formula  space group  system  method  remark  calculated band-gap energy [eV]  experiment
Rb2Te5  C2/m  (110) surface, 6.7 Å film  sX-LDA  -  1.42  -
tetragonal Hf₂NbGa  P4/mmm  (110) facet, 7.3 Å film  DFT (PBEsol)  -  0.00  -
monoclinic Ca₆SeTe₅  C2/m  (010) facet, 13.2 Å film  HISS  -  2.55  -
monoclinic ScCuSe₂  C2/m  (110) facet, 11.1 Å film  hybrid DFT (HSE06)  -  2.00  -
Hf4NiGe  I422  (100) surface, 9.7 Å film  hybrid DFT (HSE06)  -  0.00  -
Tl3SeF  P21/m  (100) surface, 15.2 Å film  hybrid DFT (HSE06)  -  1.16  -
tetragonal Cs₂PtHgBr₆  I4/mmm  (100) facet, 7.8 Å film  HSE12  -  3.13  -
monoclinic strontium disulfide  C2/c  (010) facet, 6.7 Å film  optB88-vdW  -  1.20  SrS2 (C2/c): band gap = 2.47 eV (nanostructure, diffuse reflectance)
LaNiBi  F-43m  (110) surface, 4.7 Å film  rMS-RPBEl  -  0.77  -
Cs2VF4  I4/mmm  (100) surface, 4.2 Å film  hybrid DFT (HSE06)  not the ground state  1.91  -
orthorhombic Ti₅TaCo₆  Cmmm  (010) facet, 18.8 Å film  r2SCAN+rVV10  doubtful  0.00  -
orthorhombic ZrSnSSe₃  Pmn2₁  -  HSE06+D3(BJ)  -  0.46  -
orthorhombic Pb₂CdSe₂Te  Immm  (010) facet, 9.1 Å film  hybrid DFT (HSE06)  -  0.88  -
monoclinic Ca₂TiSiSe₂O₁₂  C2  -  hybrid DFT (HSE06)  -  4.29  -
tetragonal SnGe₂  I4̄m2  (100) facet, 8.4 Å film, hydrogen-capped  DFT (r2SCAN)  -  0.68  -
cubic LuAP  Pm3̄m  -  hybrid DFT (HSE06)  -  4.67  -